First-principles data

According to PBE, NbAlN2 (space group P-3m1, No. 164) ((0001) in-plane biaxial strain of +1.2%) has a lattice constant a of 2.942 Å, a lattice constant c of 5.335 Å, a density of 6.142 g/cm³, a mean distance to the nearest neighbour of 2.112 Å, a shortest distance from N to its first shell of neighbours of 2.061 Å and a longest distance from N to its first shell of neighbours of 2.266 Å. According to PBE+D3(BJ), ordered In0.125Ga0.875Se (space group P3m1, No. 156) has a lattice constant a of 3.807 Å, a lattice constant c of 31.93 Å, a density of 5.115 g/cm³, a mean distance to the nearest neighbour of 2.488 Å, a shortest distance from Se to its first shell of neighbours of 2.485 Å and a longest distance from Se to its first shell of neighbours of 2.613 Å. According to r2SCAN, Th2SbN2 (space group I4/mmm, No. 139) ((001) in-plane biaxial strain of -3%) has a lattice constant a of 3.930 Å, a lattice constant c of 14.23 Å, a density of 9.275 g/cm³, a mean distance to the nearest neighbour of 2.573 Å, a shortest distance from Sb to its first shell of neighbours of 3.639 Å and a longest distance from Sb to its first shell of neighbours of 4.064 Å. When unstrained Th2SbN2 ((Na0.25Bi0.75)2O2Cl type, I4/mmm) is measured, the density is 9.17 g/cm³ (X-ray density). When unstrained Th2SbN2 (I4/mmm) is measured, a = 4.049, c = 13.57 Å (X-ray diffraction). According to PBE+U, Fe4Co5Zn3O16 (space group P-4m2, No. 115) has a lattice constant a of 5.902 Å and a lattice constant c of 8.324 Å. At the PBE level, Mn3IrCu2Al6 (space group P2/m, No. 10) (at a pressure of 4.5 GPa) shows a lattice constant a of 7.064 Å, a lattice constant b of 2.839 Å, a lattice constant c of 8.405 Å, a density of 6.933 g/cm³, a mean distance to the nearest neighbour of 2.558 Å and a mean distance from the Ir site to its 12 nearest neighbours of 2.670 Å. At the r2SCAN level, Cd2HgS3 (space group I-4m2, No. 119) ((001) in-plane biaxial strain of -1%) shows a lattice constant a of 4.137 Å, a lattice constant c of 17.92 Å, a density of 5.648 g/cm³, a mean distance to the nearest neighbour of 2.547 Å, a shortest distance from Cd to its first shell of neighbours of 2.542 Å and a longest distance from Cd to its first shell of neighbours of 2.546 Å. At the PBEsol level, Li3Au (space group Fm-3m, No. 225) (remark: doubtful) shows a lattice constant a of 6.210 Å and a mean distance to the nearest neighbour of 2.689 Å. When it is measured, a = 6.302 Å (diffraction). At the PBE level, HfWAg2S4 (space group P3m1, No. 156) (at a pressure of 1 GPa) shows a lattice constant a of 3.329 Å, a lattice constant c of 15.71 Å, a density of 7.777 g/cm³, a mean distance to the nearest neighbour of 2.487 Å and a mean distance from the Hf site to its 6 nearest neighbours of 2.527 Å.